Calculations on nesquehonite (MgCO₃·3H₂O) with r2SCAN+rVV10 yield a volume of 8.5 Å³/atom. Experimentally, it has a volume of 8.95 Å³/atom (diffraction). With r2SCAN meta-GGA, we obtain for cubic Nb₆MoSn (space group Pm3̄) a volume of 18.1 Å³/atom. Calculations on Pd15CuBi4 (space group P4/mmm) with r2SCAN meta-GGA yield a volume of 16.6 Å³/atom. Calculations on orthorhombic LuSeF (space group Pnma) with r2SCAN meta-GGA yield a volume of 20.2 Å³/atom. With r2SCAN+rVV10, we obtain for Cd4MnSeS4 (space group I-4) a volume of 24.9 Å³/atom. Calculations on Rb2Sb3 (space group Fmmm) with r2SCAN+rVV10 yield a volume of 41.5 Å³/atom. Calculations on tetragonal CaMgRu₂Ge₂ (space group P4mm) with r2SCAN meta-GGA yield a volume of 18.9 Å³/atom. Calculations on monoclinic BaScTe₃ (space group C2/m) with r2SCAN+rVV10 yield a volume of 36.3 Å³/atom. With r2SCAN+U+rVV10, we obtain for triclinic MnSb₂H₄F₁₆ (space group P1̄) a volume of 11.8 Å³/atom. Calculations on tetragonal EuGdAlO₄ (space group I4mm) with r2SCAN meta-GGA yield a volume of 11.9 Å³/atom. Calculations on FrCeAgS3 (space group Cmcm) with r2SCAN+rVV10 yield a volume of 28.1 Å³/atom. Calculations on CuMn4O8 (space group C2/m) with r2SCAN+U yield a volume of 11.7 Å³/atom. Calculations on tetragonal Sr₂Cu₃InSn₄ (space group P4̄m2) with r2SCAN meta-GGA yield a volume of 23.6 Å³/atom. Calculations on cubic Sc₂Rh₆P (space group Fm3̄m) with r2SCAN meta-GGA yield a volume of 15.2 Å³/atom. Calculations on orthorhombic Li₇Sr₂CuN₄ (space group Imm2) with r2SCAN meta-GGA yield a volume of 13.7 Å³/atom. Calculations on rhombohedral Tl₃Sm₃HfS₈ (space group R3̄m) with r2SCAN+rVV10 yield a volume of 27.5 Å³/atom. Calculations on ferroelectric RDP (RbH₂PO₄) with r2SCAN meta-GGA yield a volume of 13.3 Å³/atom. In the lab, it shows a volume of 13.04 Å³/atom (diffraction). With r2SCAN meta-GGA, we obtain for monoclinic Mo₄Rh₃Ir₂ (space group C2/m) a volume of 14.6 Å³/atom. Calculations on MoRh2Zn (space group P4/mmm) with r2SCAN meta-GGA yield a volume of 13.9 Å³/atom. With r2SCAN+rVV10, we obtain for orthorhombic LiEuBi (space group Pnma) a volume of 27.1 Å³/atom. With r2SCAN meta-GGA, we obtain for orthorhombic La₂Pt₂In (space group Cmmm) a volume of 25.6 Å³/atom. With r2SCAN meta-GGA, we obtain for cubic SrAg₃O₄ (space group Pm3̄n) a volume of 13.9 Å³/atom. With r2SCAN+U, we obtain for MnTa2O6 (space group P2/c) a volume of 11.7 Å³/atom. As measured, MnTa2O6 (Pbcn) has a volume of 11.71 Å³/atom (diffraction). Calculations on tetragonal Zr₈NiCu₃ (space group P4/mmm) with r2SCAN meta-GGA yield a volume of 19.1 Å³/atom.